Simulation summary

PET-MAD-S 1.6 (machine-learned potential) predicts that orthorhombic Ga<sub>7</sub>Y<sub>3</sub> in No. 65 has an E<sub>form</sub> of -0.57 eV per atom.
DFT (PBEsol) gives monoclinic AlW<sub>5</sub> in No. 12 a calculated electronic band gap of 0.00 eV.
DFT-LDA gives orthorhombic Co<sub>5</sub>CuNi<sub>2</sub> in No. 65 (remark: without LO-TO splitting) a highest-frequency Γ mode without LO–TO splitting of 316 cm^-1.
r2SCAN+SOC predicts that tetragonal CrN in No. 139 (biaxially strained by -2% in the (110) plane) has a density of states within about 0.4 eV of the Fermi energy of 0.170 states/eV per atom, a maximum local spin moment of 2.598 μB and a magnitude of the largest atomic orbital magnetic moment of 0.023 μB. As measured, unstrained CrN (NaCl type) has an ordered moment of 2.4 μB (for Cr, low temperature, neutron diffraction).
GW (G0W0@r2SCAN) gives rhombohedral Ba<sub>2</sub>BiBr in No. 166 a calculated direct gap E<sub>g</sub>,dir of 1.956 eV.
DFT (PBEsol) predicts that orthorhombic Co<sub>5</sub>Mo in No. 65 has a net spin moment of 0.68 μB/atom.
HSE06 hybrid DFT predicts that trigonal Hf<sub>2</sub>S<sub>2</sub>Se<sub>4</sub>Ta in No. 156 (ε_[0001] = -1.6%, uniaxial) has a density of states within about 0.2 eV of the Fermi energy of 0.204 states/eV per atom.
optB86b-vdW predicts that monoclinic Al<sub>2</sub>Sn<sub>4</sub>Sr<sub>3</sub> in No. 12 (remark: doubtful: it includes the strain energy of another functional's geometry) has an E<sub>form</sub> of -0.53 eV per atom.
r2SCAN meta-GGA predicts that orthorhombic Ir<sub>2</sub>O<sub>8</sub>TiW in No. 35 (biaxially strained by -0.5% in the (100) plane) has a longest O bond length in the first coordination shell of 2.065 Å and a strain perpendicular to the (100) plane of 0.234 %.
r2SCAN-L predicts that HfFeRhAl in F-43m has an E<sub>form</sub> of -0.71 eV per atom.
rev-vdW-DF2 predicts that trigonal Br<sub>6</sub>Li<sub>2</sub>Ti in No. 162 (at the lattice parameters of Li<sub>2</sub>HfBr<sub>6</sub>) has an elastic stiffness c13 of 1.74 GPa, an elastic stiffness c33 of 17.28 GPa, an elastic stiffness c44 of 3.45 GPa and a ν (Hill average) of 0.237.
r2SCAN meta-GGA gives monoclinic C<sub>4</sub>TaW<sub>2</sub>Zr in No. 12 an atomic volume of 11.1 A^3/atom.
SevenNet-l3i5 (machine-learned potential) predicts that Sn4Ge2S3Te3 in P2/m has an E<sub>form</sub> of -0.22 eV per atom.
non-SCC DFTB+LJ (tight binding) gives C24H20Si in P-421c (+1% biaxial strain in the (110) plane, other dimensions held) a calculated electronic band gap of 5.21 eV.
TM gives tetragonal Al<sub>3</sub>Au<sub>4</sub>La in No. 123 (at the lattice parameters of LaAu<sub>4</sub>Ga<sub>3</sub>) (remark: doubtful) a density of states within about 0.2 eV of the Fermi energy of 0.536 states/eV per atom.
r2SCAN meta-GGA predicts that tetragonal CaHfNb<sub>2</sub>O<sub>8</sub> in No. 119 has an E<sub>form</sub> of -3.18 eV per atom.
r2SCAN meta-GGA predicts that rhombohedral Cl<sub>6</sub>KNaSr<sub>2</sub> in No. 146 (ε_[11-20] = +0.75%, uniaxial) has a calculated direct gap E<sub>g</sub>,dir of 6.019 eV.
vdW-DF3-opt2 gives CH3Cl in Cmc21 (at 6 GPa) a calculated electronic band gap of 5.11 eV.
PET-MAD-S 1.6 (machine-learned potential) predicts that Fr2PdF6 in Fm-3m has a polycrystalline longitudinal elastic wave velocity v<sub>l</sub> of 3.086 km s⁻¹, a polycrystalline shear wave velocity of 1.699 km s⁻¹ and a Θ<sub>D</sub> (elastic) of 206.6 K.
DFT-LDA predicts that trigonal GeMo<sub>2</sub> in No. 162 (remark: doubtful: it includes the strain energy of another functional's geometry) has an E<sub>form</sub> of 0.41 eV per atom.
DFT (PBEsol) predicts that orthorhombic Sc<sub>2</sub>Se<sub>2</sub>Te in No. 71 (+1% biaxial strain parallel to (001), zero out-of-plane strain) has a directional harmonic mean hole mass ⟨1/m<sub>h</sub>*⟩⁻¹ of 0.222 m_e, an elastic strain energy of 2.210 meV atom⁻¹ and a mean in-plane stress (negative in compression) of 1.340 GPa.
PET-OMat-S (machine-learned potential) predicts that trigonal Ag<sub>2</sub>P<sub>4</sub>Pb<sub>3</sub>Zn<sub>2</sub> in No. 164 has a K<sub>0</sub> of 59 GPa.
BEEF-vdW predicts that orthorhombic MoO<sub>3</sub> in No. 63 (ε_[010] = +0.5%, uniaxial) (remark: doubtful: it relaxed to a cell whose proportions differ from the given one's by over 8%) has an elastic strain energy of -0.056 meV atom⁻¹ and a stress along the uniaxial loading direction (positive for tension) of 0.098 GPa.
BLYP predicts that rhombohedral F<sub>6</sub>SnZn in No. 148 has an atomic volume of 14.3 A^3/atom. In experiments on F6SnZn (R-3), the volume is 13.55 Å³/atom (diffraction).